Computed values

We ran HSE06@PBE on a 2D form of indium monosulfide (InS) (in the InSe lattice) and found that its computed Eg is 2.0 eV.

We ran rigid-ion Morse (force field) on ordered BaZr0.5Ti0.5O3 in P4/mmm (under an applied pressure of 8 GPa) and found that its atomic volume is 13 A^3/atom.

We ran SCAN on A15 V3Pb (under uniaxial strain of -1.6% in the [111] direction) and found that its N(E) within ~0.2 eV of EF is 1.137 states/eV per atom.

When ordered PbHf0.5Ti0.5O3 in P4mm is calculated with DFT (PBEsol) (remark: doubtful), the conduction-band effective mass is 0.47 mₑ.

When Al2PSb in R3m (at 8 GPa) is calculated with r2SCAN meta-GGA, the atomic volume is 22 A^3/atom.

When a 2D form of SnPtSe4 is calculated with r2SCAN meta-GGA, the computed direct gap Eg,dir is 1.511 eV.

We ran WC on a 2D form of GeSb2S4 (biaxial in-plane strain ε = -1%) and found that its computed direct gap Eg,dir is 0.417 eV.

When Sc2AlIn3N6 in P1 ((010) in-plane biaxial strain of -1.5%) is calculated with CHGNet 0.3.0 (machine-learned potential), the energy difference ΔE with respect to the unstrained lattice is 2.431 meV atom⁻¹ and the average in-plane normal stress (+ tensile, − compressive) is -1.730 GPa.

When rutile germanium dioxide in P4_2/mnm (under an applied pressure of 3 GPa) is calculated with DFT (PBEsol), the cell parameter a is 4.402 angstrom, the unit-cell edge length c is 2.881 angstrom, the theoretical density is 6.224 g cm⁻³, the average nearest-neighbor distance is 1.881 angstrom, the shortest Ge–neighbor distance in the first coordination shell is 1.881 angstrom and the longest Ge–neighbour distance in the first coordination sphere is 1.904 angstrom. Experiment gives GeO2 (tetragonal, P42/mnm) at ambient pressure a = 4.388, c = 2.859 Å (X-ray diffraction) and a density of 6.229 g/cm³.

We ran r2SCAN meta-GGA on magnesium tin nitride (MgSnN2) in R3m (under uniaxial strain of +3% in the [0001] direction) and found that its atomic volume is 14 A^3/atom.

When ZnBi2O6 in Pmn2_1 is calculated with HSE06 hybrid DFT, the computed direct gap Eg,dir is 0.652 eV. As measured, ZnBi2O6 (P42/mnm) has an optical gap of 1.7 eV (diffuse reflectance).

When L10 iron platinum in P4/mmm is calculated with EAM (force field) (remark: without LO-TO splitting), the maximum zone-center phonon frequency (no LO-TO splitting) is 232 1/cm.

When BiSbS3 in Pnma (in the BiSbSe3 lattice) is calculated with DFT (PBEsol), the computed direct gap Eg,dir is 1.301 eV.

When ordered ZnS0.75Se0.25 in P3m1 (under uniaxial strain of -1% in the [11-20] direction) is calculated with DFT (PBEsol), the avg. transverse strain εT is 0.297 %.

We ran RPBE+D3 on CdNTe3 in C2/m (remark: doubtful: it includes the strain energy of another functional's geometry) and found that its formation energy per atom is 0.4 eV/atom.

We ran DFT (PBEsol) on ordered Si0.375Ge0.625 in Pmm2 ((100) in-plane biaxial strain of +0.75%) (remark: without LO-TO splitting) and found that its maximum zone-center phonon frequency (no LO-TO splitting) is 452 1/cm.

We ran PET-OMat-S (machine-learned potential) on LiTaN2 in R-3m and found that its C11 is 354.9 GPa, its C12 is 83.87 GPa, its C13 is 50.19 GPa, its C33 is 286.6 GPa and its C44 is -29.04 GPa.

When Ti6BSi2 in P-62m (+1.6% biaxial strain in the (0001) plane) is calculated with MACE-MPA-0 (machine-learned potential), the atomic volume is 15 A^3/atom. Experiment gives unstrained Ti6BSi2 (P-62m) a volume of 14.86 Å³/atom (diffraction).

We ran MS2 on LiFe6SnGe3 in R3m ((0001) in-plane biaxial strain of -0.8%) and found that its N(E) within ~0.4 eV of EF is 0.498 states/eV per atom, its spin polarization near the Fermi level is -49.90 % and its maximum site-projected spin moment is 1.661 μ_B.

We ran HSE06@PBE on ordered AlTe0.5Se0.25S0.25 in P3m1 and found that its computed direct gap Eg,dir is 2.131 eV.

We ran EAM (force field) on WCo2Cu in P3m1 and found that its atomic volume is 13 A^3/atom.

We ran DFT (PBEsol) on Mn2PtPd in Pmmm (under uniaxial strain of +3.6% in the [100] direction) and found that its longest Pt–neighbour distance in the first coordination sphere is 2.855 angstrom and its avg. transverse strain εT is -0.919 %.

We ran DFT-LDA on Mn2PCl in P-6m2 and found that its maximum site-projected spin moment is 4.038 μ_B.

We ran PET-OMAD-S (machine-learned potential) on zinc tin nitride (ZnSnN2) in R3m and found that its atomic volume is 14 A^3/atom.

When RuSi2 in Fm-3m is calculated with CHGNet 0.3.0 (machine-learned potential), the atomic volume is 16 A^3/atom.

We ran AM05 on Cr2MoO9 in P4/mmm and found that its atomic volume is 12 A^3/atom.

We ran WC on W2MoSe9 in Cmmm and found that its atomic volume is 32 A^3/atom.

When NaMgNdHg in F-43m (-1% uniaxial strain along [001]) is calculated with DFT (PBE) (remark: not the ground state), the magnetization M is 1.0 μ_B/atom.

We ran r2SCAN meta-GGA on ordered Sn0.125Ge0.875 in Amm2 and found that its atomic volume is 26 A^3/atom.

We ran DFT (PBE) on ordered Ga0.5Al0.5P0.5Sb0.5 in R3m (in the GaAlAsSb lattice) and found that its average nearest-neighbor distance is 2.512 angstrom and its avg. NN distance at the P site (4 neighbors) is 2.525 angstrom.

When PtNiGeSi in Pmn21 (+3% uniaxial strain along [010]) is calculated with MACE-MPA-0 (machine-learned potential), the atomic volume is 15 A^3/atom.

We ran GFN1-xTB (tight binding) on Sn2Si in Imma (under uniaxial strain of +0.5% in the [010] direction) and found that its energy difference ΔE with respect to the unstrained lattice is 0.116 meV atom⁻¹ and its uniaxial stress σ (positive in tension) is 0.279 GPa.